Calculations on B1 silver(I) bromide with MS2 yield an atomic volume of 23.8 Å3/atom. When AgBr (Fm-3m) is measured, the volume is 24.07 Å³/atom (diffraction).